First-principles data

formula, symmetry, case, functional, remark, result, measured
tantalum niobium carbide TaNbC2, "P-6m2, hexagonal", -, r2SCAN meta-GGA, -, DOS within ~0.4 eV of EF 0.705 states/eV per atom, -
HfZr2N3, P-6m2, +0.5% biaxial strain in the (0001) plane, DFT (PBEsol), -, DOS within ~0.4 eV of EF 0.248 states/eV per atom; ΔE vs. the undeformed cell 0.964 meV atom⁻¹; avg. in-plane stress (+ = tension) 3.034 GPa, -
FeSb, P63/mmc, spins alternating (10-10) planes, SCAN, -, DOS within ~0.4 eV of EF 0.649 states/eV per atom; largest local magnetic moment (spin contribution) 2.300 μ_B, -
Pt2SSe3, "P1, triclinic", -, PBE+D3(BJ), -, DOS within ~0.4 eV of EF 0.229 states/eV per atom; relative energy E_rel (reference: Pm ordering) 0.420 meV atom⁻¹, -
ruthenium carbide RuC2, "Immm, orthorhombic", in the RuB2 lattice, MS2, -, DOS within ~0.4 eV of EF 0.232 states/eV per atom, -
intermetallic NaMg14Nb, "P-6m2, hexagonal", -, WC, -, DOS within ~0.4 eV of EF 0.544 states/eV per atom, -
lacunar spinel V4GaS8, "F-43m, cubic", -, r2SCAN meta-GGA, -, DOS within ~0.4 eV of EF 0.322 states/eV per atom; spin polarisation in the vicinity of the Fermi level -30.63 %; largest local magnetic moment (spin contribution) 1.310 μ_B, "V4GaS8 (R3m): ordered moment 0.3 μB (for V, the larger of two sites' moments, at 1.5 K, by neutron diffraction, on a powder)"
zirconium nickel zinc germanide Zr2Ni2ZnGe, "Amm2, orthorhombic", uniaxially strained by -2% along [010], DFT (PBE), -, DOS within ~0.4 eV of EF 0.980 states/eV per atom; spin polarisation in the vicinity of the Fermi level 7.73 %; largest local magnetic moment (spin contribution) 0.304 μ_B; ΔE vs. the undeformed cell 3.656 meV atom⁻¹; axial stress under uniaxial loading (tensile positive) -3.788 GPa, -
niobium tantalum oxide Nb3TaO8, "C222, orthorhombic", -, r2SCAN meta-GGA, -, DOS within ~0.4 eV of EF 0.185 states/eV per atom, -
ruthenium cobalt platinum silicide Ru2CoPtSi8, "P4mm, tetragonal", -, r2SCAN meta-GGA, -, DOS within ~0.4 eV of EF 0.398 states/eV per atom, -
intermetallic Pd4Au3Ag2Sn3, "P-3m1, trigonal", -, DFT-LDA, -, DOS within ~0.4 eV of EF 0.403 states/eV per atom, -
iron carbide Fe3C4, "Fd-3m, cubic", in the Fe3O4 lattice, DFT (PBEsol), -, DOS within ~0.4 eV of EF 0.838 states/eV per atom; spin polarisation in the vicinity of the Fermi level 12.32 %; largest local magnetic moment (spin contribution) 1.611 μ_B, -
hafnium vanadium aluminum carbide HfVAlC, "P3m1, trigonal", "P3m1 configuration, 50% heteroatomic pairs", vdW-DF-cx, -, DOS within ~0.4 eV of EF 0.513 states/eV per atom, -
ZrCo6Ge3Si3, P-6m2, -0.8% uniaxial strain along [1-100], LAK, -, DOS within ~0.4 eV of EF 0.505 states/eV per atom, -
AgCuSn2, P-3m1, -, WC, -, DOS within ~0.4 eV of EF 0.336 states/eV per atom, -
PbSi2Ge3, "Cm, monoclinic", in the SnSi2Ge3 lattice, RPBE, -, DOS within ~0.4 eV of EF 0.077 states/eV per atom, -
MnPtAgPb, P4/nmm, -, DFT (PBEsol), -, DOS within ~0.4 eV of EF 0.430 states/eV per atom; spin polarisation in the vicinity of the Fermi level -11.74 %; largest local magnetic moment (spin contribution) 3.878 μ_B; relative energy E_rel (reference: F-43m ordering) 13.51 meV atom⁻¹, -
WRe3Se5Te3, "P3m1, trigonal", -, rVV10, -, DOS within ~0.4 eV of EF 0.649 states/eV per atom; spin polarisation in the vicinity of the Fermi level 16.27 %; largest local magnetic moment (spin contribution) 0.397 μ_B, -
hafnium zirconium titanium nitride HfZr2TiN4, "Cmmm, orthorhombic", -, DFT-LDA, -, DOS within ~0.4 eV of EF 0.372 states/eV per atom, -
FeNi2O4, Fd-3m, -, DFT (PBEsol), doubtful, DOS within ~0.4 eV of EF 0.815 states/eV per atom, -
Hf3Ta2Se8Te2, P3m1, -, PBE+D3(BJ), -, DOS within ~0.4 eV of EF 0.381 states/eV per atom, -
NbW3S7Se, P3m1, "+2% uniaxial strain along [1-100], other dimensions held", PBE+D3(BJ), -, DOS within ~0.4 eV of EF 0.191 states/eV per atom; ΔE vs. the undeformed cell 4.580 meV atom⁻¹; axial stress under uniaxial loading (tensile positive) 4.256 GPa, -
Hf3V2Se8Te2, "P3m1, trigonal", -, PBE+D3(BJ), -, DOS within ~0.4 eV of EF 0.482 states/eV per atom; spin polarisation in the vicinity of the Fermi level 55.08 %; largest local magnetic moment (spin contribution) 1.335 μ_B, -
niobium molybdenum sulfide NbMo3S8, "Imm2, orthorhombic", -1% equibiaxial strain in (001), r2SCAN+rVV10, doubtful, DOS within ~0.4 eV of EF 0.227 states/eV per atom, -